Calculated properties

Q: What does PBEsol give for SrZrGeO5 (C2/c)?
A: The calculated least direct gap is 3.62 eV.

Task: estimate the HSE06 result for RbLiCrO4 (rubidium lithium chromium oxide) (P31c).
Answer: calculated band gap 4.43 eV

Task: estimate the r²SCAN+U result for RbPdCrF6 (rubidium palladium chromium fluoride) (Imma).
Answer: formation energy -2.54 eV per atom

Q: What does HSE06+D3 give for beta-BiKS2?
A: The calculated least direct gap is 2.47 eV, the density is 5.04 g/cm³ and the energy above competing phases is -77 meV/atom.
Measurements on BiKS2 (alloy, Fm-3m) find a band gap of 1.23 eV (diffuse reflectance).

Task: estimate the r2SCAN result for YCuSi (P63/mmc).
Answer: shear modulus 61 GPa and Young's modulus 153 GPa

Task: estimate the HSE06 result for Li6LuSb3 (lithium lutetium antimonide) (R-3m).
Answer: calculated least direct gap 1.49 eV

Task: estimate the r2SCAN result for intermetallic Nb3Ru (Cmmm).
Answer: net magnetic moment 0.00 μB per atom

Q: What does r²SCAN+U give for Sr4Mn3O10 (strontium manganese oxide) (Cmce)?
A: The density is 5.24 g/cm³ and the energy above competing phases is 4 meV/atom.